{"formula": "tetrataenite (FeNi)", "case": "at 1.5 gigapascals", "xc": "WC", "net magnetization [μB/atom]": 1.64, "lab value": "FeNi (alloy, Fm-3m) at ambient pressure: saturation moment per atom = 1.64 μB (magnetic induction)"}
{"formula": "La₂ScFeO₆", "sg": "P4/mmm, tetragonal", "case": "at 9 gigapascals", "xc": "TPSS", "net magnetization [μB/atom]": 0.21}
{"formula": "TiNbO₄", "sg": "I-4m2, tetragonal", "case": "shear strain of +3.38% between the [100] and [001] directions", "xc": "DFT (PBE)", "net magnetization [μB/atom]": 0.10}
{"formula": "hcp Co", "sg": "P63/mmc", "case": "+1.6% biaxial strain in the (0001) plane", "xc": "WC", "net magnetization [μB/atom]": 1.61, "lab value": "unstrained Co (hcp, P63/mmc): saturation moment per atom = 1.7 μB"}
{"formula": "Co₂NiIn₃", "sg": "P-3m1, trigonal", "xc": "TPSS", "net magnetization [μB/atom]": 0.31}
{"formula": "Cu₃Mn", "sg": "Pmmm, orthorhombic", "case": "(001) biaxial strain, ε = +3%", "xc": "DFT (PBEsol)", "net magnetization [μB/atom]": 0.00}
{"formula": "TiVO₄", "sg": "P-42₁m, tetragonal", "xc": "WC", "net magnetization [μB/atom]": 0.17}
{"formula": "TaVS₂", "sg": "R-3m, rhombohedral", "xc": "TPSS", "remark": "doubtful", "net magnetization [μB/atom]": 0.22}
{"formula": "Ni (nickel)", "xc": "DFT-LDA", "net magnetization [μB/atom]": 0.58, "lab value": "saturation moment per atom = 0.61 μB (fcc, 0 K)"}
{"formula": "MnPtNi6", "sg": "P4/mmm", "xc": "DFT (PBE)", "net magnetization [μB/atom]": 0.85}
{"formula": "Ni₇Au", "sg": "Fm-3m, cubic", "case": "shear strain of +4.5% between the [110] and [001] directions", "xc": "DFT (PBEsol)", "net magnetization [μB/atom]": 0.50}
{"formula": "Fe₄C", "sg": "P-43m, cubic", "xc": "DFT (PBE)", "net magnetization [μB/atom]": 1.68}